Simulation summary

| Compound | Space group | Method | Remark | Result | experiment |
|---|---|---|---|---|---|
| PdCoO2 delafossite | - | r²SCANh | - | isotropic shear modulus 102 GPa; effective isotropic Young modulus Y 268 GPa; ν (polycrystalline) 0.312; C11 364 GPa; C12 137 GPa; C13 138 GPa | - |
| kyawthuite (BiSbO4) | C2/c | vdW-DF-cx | - | cell volume per atom 13.0 Å3/atom | volume = 12.86 Å³/atom (293 K, diffraction) |
| pyrite-type NiSe2 | Pa-3 | DFT (PBE) | - | Ni spin moment 0.00 μB | - |
| V | Im-3m | r²SCAN+rVV10 | - | atomisation energy per atom 4.93 eV per atom | cohesive energy = 5.3 eV per atom |
| InTe | Fm-3m | DFT (r2SCAN) | - | a 6.230 Å | a = 6.154 Å (NaCl type, metastable, retained from high pressure, X-ray powder diffraction) |
| Fe2Ge3 | P-4c2 | hybrid DFT (HSE06) | - | a 5.725 Å; unit cell dimension c 9.111 Å | a = 5.599, c = 8.953 Å (single crystal, 298 K, single-crystal X-ray diffraction) |
| mixed-valence perovskite AuCsI3 | - | HSE06+D3 | - | calculated VBM–CBM gap 0.82 eV | band gap = 1.06 eV (powder, optical absorption edge) |
| Ni2Si | Pnma | r²SCANh | - | C33 383 GPa; C44 70.1 GPa; C66 93.7 GPa | - |
| L12 Pd3Lu | - | DFT (PBEsol) | - | formation enthalpy -0.89 eV per atom | - |
| B2 GaRh | - | r²SCAN+rVV10 | - | cell volume per atom 13.4 Å3/atom | volume = 13.55 Å³/atom (diffraction) |
| pyrite FeS2 | - | hybrid DFT (HSE06) | - | bulk modulus B 133 GPa | bulk modulus = 143 GPa (pyrite, 298 K, DAC XRD compression) |
| rock-salt SnTe | Fm-3m | BLYP | negative for an imaginary frequency, so the structure is unstable in this method | ω_TO(Γ) -67.5 1/cm | zone-centre TO phonon = 3.2 meV (rock salt, 4 K) |